First-principles data

Ti2MoZn in Fm-3m by r2SCAN+SOC → formation energy -0.18 eV/atom
B19 TiPd in Pmma, +1.2% biaxial strain in the (100) plane by DFT (LDA) → volume 14.8 Å³/atom; vs measured: unstrained TiPd (Pm-3m): volume 16.08 Å³/atom (diffraction)